Simulation summary

Zr2Se in P63/mmc | HISS | atomic volume: 21.6 Å³ per atom; vs measured: Zr2Se (Pnnm): volume 19.98 Å³/atom (diffraction)
orthorhombic C2Ge5Pb in Pmm2 | HISS+SOC | atomic volume: 18.1 Å³ per atom
CrB-type molybdenum monoboride | PET-OMat-S (machine-learned potential) | atomic volume: 10.4 Å³ per atom; vs measured: MoB (I41/amd): volume 10.23 Å³/atom (diffraction)
monoclinic Cs2RbTlF4 (cesium rubidium thallium fluoride) in P2/m | vdW-DF2 | atomic volume: 26.1 Å³ per atom
monoclinic CdN6 (cadmium nitride) in C2 | r2SCAN+SOC | atomic volume: 14.3 Å³ per atom
orthorhombic cesium lead bromide | DFT (r2SCAN) | atomic volume: 38.5 Å³ per atom; vs measured: volume 39.83 Å³/atom (diffraction)
Au2Cu3 in I4/mmm | DFT-PBEsol | atomic volume: 13.6 Å³ per atom
rhombohedral lanthanum gallate | DFT-PBEsol | atomic volume: 11.7 Å³ per atom; vs measured: volume 11.91 Å³/atom (diffraction)